Calculated properties

AM05 gives Ca1 In2 Si2 (P4mm) (-1% (001) biaxial strain) an average volume per atom of 27 Å3/atom. DFT-PBEsol predicts that Nd2 Se3 (P-3m1) has an enthalpy of formation of -1.7 eV atom⁻¹. In the lab, Nd2 Se3 (I-43d) shows a formation enthalpy of -941.4 kJ/mol. DFT-PBE gives ordered CdS0.125Se0.125Te0.75 (Pmm2) (-1% (100) biaxial strain) an E(ε) − E(0) of 1.526 meV/atom and an avg. in-plane stress (+ = tension) of -0.657 GPa. GFN1-xTB (tight binding) predicts that 2H-WS2 has a directionally averaged hole effective mass (harmonic mean) of 0.639 m0, a GH of 36.85 GPa, an isotropic Young's modulus in the Voigt–Reuss–Hill (VRH) scheme of 92.59 GPa, an elastic tensor component C11 of 204.7 GPa and an elastic tensor component C12 of 40.01 GPa. Measurements on WS2 (P63/mmc) find a Young's modulus of 302.4 GPa (monolayer). Measurements on WS2 (single layer, P63/mmc) find a hole mass of 0.4 m_e (monolayer, film, 110 K, ARPES). DFT-PBEsol gives Ge1 Ni1 Si1 (F-43m) (lattice parameters set to CoNiSi values) (remark: without LO-TO splitting) a maximum zone-center phonon frequency (no LO-TO splitting) of 358 cm-1. WC predicts that a two-dimensional (2D) nanosheet of Br1 Mg2 P1 (remark: doubtful) has an electron affinity (EA) of 3.4 eV. rev-vdW-DF2 gives C4 Si1 Ta3 (P-43m) (+3% [001] uniaxial strain, lateral dimensions fixed) a near-Fermi-level density of states (DOS, window half-width ≈ 0.2 eV) of 0.582 states/eV per atom. DFT-r2SCAN gives K1 Os2 S6 (Fd-3m) (under 4 GPa pressure) a lattice constant a of 11.67 Å, a density of 5.115 g/cm³, a mean nearest-neighbour (NN) spacing of 2.423 Å, a shortest center-to-vertex distance in the K coordination polyhedron of 3.342 Å, a maximum distance from K to its first-shell neighbors of 3.342 Å and a ΔV/V0 of -7.058 %. DFT-PBE gives Na1 Nb1 S3 (R3c) a directionally averaged hole effective mass (harmonic mean) of 0.928 m0. DFT-PBEsol gives Au1 Lu1 Os1 Y1 (F-43m) (remark: doubtful) an enthalpy of formation of -0.5 eV atom⁻¹. PBEsol+D3(BJ) gives CaGa2SnO6 (R-3) (at 3 GPa) an average volume per atom of 13 Å3/atom. MACE-MPA-0 (machine-learned potential) predicts that MoVP2 (Imm2) has a K0 of 197 GPa. DFT-PBE gives Nb1 Sc1 Y2 (Pmm2) a near-Fermi-level density of states (DOS, window half-width ≈ 0.2 eV) of 1.232 states/eV per atom and a Fermi-surface average of vF of 2.369 10⁵ m/s. DFT-PBE gives Al2 Co1 Pt1 (P4/mmm) an average volume per atom of 13 Å3/atom. PET-MAD-S 1.6 (machine-learned potential) gives RuNi (R-3m) an average volume per atom of 12 Å3/atom. revPBE predicts that Co2 Ni1 Si2 V1 (P2_1/m) (uniaxial strain ∥ [001]: +0.5%) has a calculated band gap Eg of 0.0 eV.